Computed values

## kesterite CZTSe in I-4, No. 82, [110], [001] shear strain component = +3%
GGA-PBEsol results
remark: without LO-TO splitting
highest optical phonon frequency at Γ: 223 1/cm
experimental value: unstrained Cu2ZnSnSe4 (I-4): highest zone-centre phonon = 236 cm⁻¹ (powder, Raman)

## trigonal Tl2Ga2S3Te in P3m1, No. 156, at 2 GPa
MACE-MPA-0+D3(BJ) (machine-learned potential) results
remark: without LO-TO splitting
highest optical phonon frequency at Γ: 284 1/cm

## tetragonal Li2CdSnS4 in I-42m, No. 121
PBEsol+D3(BJ) results
remark: without LO-TO splitting
highest optical phonon frequency at Γ: 448 1/cm

## PbCl4 in C2/c, at 3 GPa
HSE06+D3(BJ) results
remark: without LO-TO splitting
highest optical phonon frequency at Γ: 365 1/cm

## trigonal Zn2Ga2Sn in P-3m1, No. 164
GGA-PBEsol results
remark: without LO-TO splitting
highest optical phonon frequency at Γ: 167 1/cm

## CaPdCu4 in F-43m, on the lattice of CaPdAg4
r²SCAN results
remark: without LO-TO splitting
highest optical phonon frequency at Γ: 140 1/cm

## orthorhombic VPd2 in Immm, No. 71, -0.8% [001] uniaxial strain
GGA-PBEsol results
remark: without LO-TO splitting
highest optical phonon frequency at Γ: 231 1/cm

## H4NBr phase III, -0.75% [100] uniaxial strain
PET-OMAD-S+D3(BJ) (machine-learned potential) results
remark: without LO-TO splitting
highest optical phonon frequency at Γ: 3109 1/cm
experimental value: unstrained H4NBr (phase II, disordered cubic (CsCl type), P-43m): highest zone-centre phonon = 3135 cm⁻¹ (single crystal, 300 K, F2 N-H stretch (nu3), highest Raman-active fundamental, Raman scattering)

## tetragonal cobalt disilicide in I4/mcm, No. 140, at 1.5 GPa
optB88-vdW results
remark: without LO-TO splitting
highest optical phonon frequency at Γ: 412 1/cm

## hexagonal TiAg3 in P63/mmc, No. 194, biaxially strained by +1% in the (0001) plane
MACE-MPA-0 (machine-learned potential) results
remark: without LO-TO splitting
highest optical phonon frequency at Γ: 186 1/cm

## tetragonal Li2ClBr in P-4m2, No. 115, at 0.5 GPa
r2SCAN+D3(BJ) results
remark: without LO-TO splitting
highest optical phonon frequency at Γ: 402 1/cm

## PbCdBr2I2 in C2/m
r2SCAN+D3(BJ) results
remark: without LO-TO splitting
highest optical phonon frequency at Γ: 136 1/cm

## cubic ZrRuFePb in F-43m, No. 216, in the ZrRuFeSn lattice
SevenNet-0 (machine-learned potential) results
remark: without LO-TO splitting
highest optical phonon frequency at Γ: 167 1/cm

## rhombohedral CdAl4N4Te in R3m, No. 160
r²SCAN results
remark: without LO-TO splitting
highest optical phonon frequency at Γ: 777 1/cm

## cubic HfNbCr4 in F-43m, No. 216, biaxially strained by +1.5% in the (110) plane
GGA-PBEsol results
remark: without LO-TO splitting
highest optical phonon frequency at Γ: 385 1/cm

## tetragonal PdAuAgCu in I-4m2, No. 119
GGA-PBEsol results
remark: without LO-TO splitting
highest optical phonon frequency at Γ: 210 1/cm